Sr₂PdLiAs₂ in Amm2 by SCAN+rVV10 => computed band gap Eg 0.00 eV
Ga₂AsBi in I4̄2d, at 4.5 GPa by SOGGA11-X (remark: doubtful: the k-mesh, or the interpolation on it, may be too coarse) => volume 25.3 Å3/atom
SnSe2 in P21/c by HSE06+D3(BJ) => computed direct gap Eg,dir 2.256 eV; vs expt.: SnSe2 (CdI2 type (C6), P-3m1): smallest direct gap 1.62 eV (direct transition, optical absorption)
Zr₆In₂N in P4/mmm, uniaxially strained by -0.5% along [110] by WC => mean density of states in a window of roughly ±0.2 eV centred on EF 1.012 states/eV per atom
V4GaS8 in F-43m, +1.5% biaxial strain in the (001) plane by r2SCAN => volume 17.5 Å3/atom; vs expt.: unstrained V4GaS8 (F-43m): volume 17.34 Å³/atom (diffraction)
Ba4Al6O12Se in I-43m by DD-r2SCANH => computed band gap Eg 5.26 eV
AgCuIn in I4/mmm by SCAN => mean density of states in a window of roughly ±0.2 eV centred on EF 0.388 states/eV per atom
Nb₄FeIr₃ in I4/mmm by SevenNet-0 (machine-learned potential) => G_VRH 25.28 GPa, E_Hill 72.88 GPa, single-crystal elastic constant C11 230.5 GPa, single-crystal elastic constant C12 169.9 GPa, single-crystal elastic constant C13 221.0 GPa, single-crystal elastic constant C33 315.4 GPa
V₆MoRu in P4/mmm by MS-PBEl (remark: doubtful: it includes the strain energy of another functional's geometry) => E_form -0.22 eV per atom
GeSb2Te4, sheet, +2% uniaxial strain along a shortest lattice vector by LDA (remark: doubtful: the gap is so narrow that the bands may be inverted) => orientationally averaged effective hole mass (harmonic average) 0.219 m_e
C2H9N11O8 in C2/c, at 2 GPa by r2SCAN+D3(BJ) => lattice parameter a 11.32 Å, b-axis length 8.043 Å, c 12.11 Å, volumetric mass density 2.082 g/cm³, mean NN distance 1.141 Å, minimum first-shell coordination distance d_min of C 1.309 Å; vs expt.: C2H9N11O8 (C2/c): a = 11.892, b = 8.131, c = 13.038 Å (295 K, X-ray diffraction, on the paper's own axes)
CaRuPb₂O₆ in R3̄, uniaxially strained by +3% along [11̄00] by PBEsol+DMFT => computed band gap Eg 0.00 eV